First-principles data

ordered Ga₀.₅Al₀.₅BP₂ (space group Pmm2) | DFT-r2SCAN | density of states within about 0.2 eV of the Fermi level 0.274 states/eV per atom
WCu₂S₂Se₂, nanosheet, both in-plane lattice constants changed by +1.6% | DFT-PBE (remark: doubtful) | electron affinity 4.20 eV
ordered Ba₀.₅Sr₀.₅HfO₃ (space group P4/mmm) | DFT-PBE | energy of formation -3.38 eV per atom
BiNbLi₂O₆ (space group R3), (0001) in-plane biaxial strain of +3% | optB88-vdW | mean electron mass 0.68 electron masses
ordered Sn₀.₅Ge₀.₅Se (space group R3̄m) | DFT-r2SCAN | volume 24.6 Å³ per atom
MoTi₃Si₄ (space group Pmmm) | PET-OMat-S (machine-learned potential) (remark: without LO-TO splitting) | top optical phonon 400 cm⁻¹
HfSiO4 (space group R-3m), -0.75% biaxial strain in the (0001) plane | PET-MAD-S 1.6 (machine-learned potential) | volume 22.8 Å³ per atom [observed: unstrained HfSiO4 (I41/amd): volume 10.73 Å³/atom (diffraction)]
CuAu-ordered In₀.₅Ga₀.₅Sb (space group P4̄m2) | AM05 | bulk modulus 44 GPa
AlZr₃N (space group Cmcm) | PET-OMat-S (machine-learned potential) | energy of formation -1.02 eV per atom
ordered AlTa₀.₅Nb₀.₅O₄ (space group C2/m) | DFT-PBE | volume 10.6 Å³ per atom
PtZrGe₂ (space group Pmn2₁) | PET-MAD-S 1.6 (machine-learned potential) | volume 18.0 Å³ per atom
L11 PtCo, under uniaxial strain of -4.5% in the [0001] direction | DFT-PBEsol | net moment 1.06 μB per atom [observed: unstrained PtCo (P4/mmm): saturation moment per atom 1.2 μB (magnetization)]
delta-tungsten mononitride, (0001) in-plane biaxial strain of -1.2% | optB88-vdW | volume 10.2 Å³ per atom [observed: unstrained WN (P-6m2): volume 10.23 Å³/atom (diffraction)]
ZrTiN2 (space group P-6m2), -0.75% biaxial strain in the (0001) plane | DFT-PBEsol | density of states within about 0.2 eV of the Fermi level 0.284 states/eV per atom | energy relative to the unstrained cell 2.486 meV/atom | mean in-plane stress, positive in tension -4.614 GPa
CsCl-type rubidium iodide | DFT-PBE | volume 45.2 Å³ per atom [observed: RbI (Fm-3m): volume 49.21 Å³/atom (diffraction)]
Cu₄Hf₃Ge₂ (space group P6̄2m), under uniaxial strain of +2.4% in the [112̄0] direction | DFT-r2SCAN | lattice constant a 6.354 Å | lattice constant c 3.934 Å | density 11.14 g/cm³ | mean distance to the nearest neighbour 2.517 Å | shortest distance from Hf to its first shell of neighbours 2.609 Å | longest distance from Hf to its first shell of neighbours 3.393 Å
PbSi3C (space group C2/m), at 2 GPa | rev-vdW-DF2 | lattice constant a 11.13 Å | lattice constant b 3.086 Å | lattice constant c 11.70 Å | density 5.643 g/cm³ | mean distance to the nearest neighbour 2.100 Å | shortest distance from C to its first shell of neighbours 1.557 Å
CuAu-ordered GaP₀.₅As₀.₅ (space group P4̄m2), under uniaxial strain of -0.5% in the [001] direction | PBE+D3(BJ) | volume 21.5 Å³ per atom
ZrTiV2N4 (space group P2/m), +2.4% biaxial strain in the (001) plane | DFT-r2SCAN (remark: doubtful) | density of states within about 0.2 eV of the Fermi level 0.562 states/eV per atom | energy relative to the unstrained cell 17.51 meV/atom | mean in-plane stress, positive in tension 11.96 GPa
InGa4AlN6 (space group Cm) | DFT-r2SCAN | mean electron mass 0.19 electron masses
ScAuSSe (space group Pmm2) | PET-OMat-S (machine-learned potential) (remark: doubtful: it includes the strain energy of another functional's geometry) | energy of formation -0.94 eV per atom
CaRbI₃ (space group Pnma) | revPBE | mean electron mass 0.77 electron masses
Ru₂LaNaO₆ (space group I4̄2m) | SevenNet-0 (machine-learned potential) | energy of formation -1.71 eV per atom
Zn2Ta2O7 (space group C2/m) | MACE-MPA-0 (machine-learned potential) | lowest optical phonon at the zone centre (negative if imaginary) -50.55 cm⁻¹
Ge₂As₂Te₅ (space group P3̄m1), under biaxial strain of -3% in the (0001) plane, other dimensions fixed | rev-vdW-DF2 | energy relative to the unstrained cell 20.10 meV/atom | mean in-plane stress, positive in tension -4.007 GPa
Sb2Se2Te, sheet, +1.5% biaxial strain in its plane | DFT-PBE | lowest optical phonon at the zone centre (negative if imaginary) 42.28 cm⁻¹
diantimony triselenide (space group Pnma), (100) in-plane biaxial strain of -0.75% | PBE+D3(BJ) | lattice constant a 11.76 Å | lattice constant b 3.959 Å | lattice constant c 11.23 Å | density 6.103 g/cm³ | mean distance to the nearest neighbour 2.693 Å | shortest distance from Se to its first shell of neighbours 2.646 Å [observed: Sb2Se3 (orthorhombic, Pnma): a = 11.741, b = 3.962, c = 11.585 Å (40 K, Pnma setting, powder XRD, on the paper's own axes); unstrained Sb2Se3 (Pnma): density 5.81 g/cm³ (300 K)]
Pb₃Sn₂Si₃ (space group Pm), (001) in-plane biaxial strain of -0.8% | DFT-PBE | lattice constant a 7.569 Å | lattice constant b 3.944 Å | lattice constant c 8.464 Å | density 6.199 g/cm³ | mean distance to the nearest neighbour 2.593 Å | shortest distance from Si to its first shell of neighbours 2.359 Å
CdC₆ (space group P6/mmm), at 6 gigapascals | DFT-PBE | density 3.334 g/cm³ | mean distance to the nearest neighbour 1.677 Å | shortest distance from C to its first shell of neighbours 1.411 Å | longest distance from C to its first shell of neighbours 1.414 Å | change in volume -30.44 %
K3BiCl6 (space group Fm-3m) | DFT-PBEsol | hole mass (harmonic mean over directions) 1.478 m_e
Bi4Te3Se3, sheet, +0.75% biaxial strain in its plane | DFT-PBE (remark: doubtful) | hole mass (harmonic mean over directions) 1.372 m_e
B20 CoSi (space group P213), +2% uniaxial strain along [001] | MACE-MPA-0 (machine-learned potential) | lowest optical phonon at the zone centre (negative if imaginary) 165.8 cm⁻¹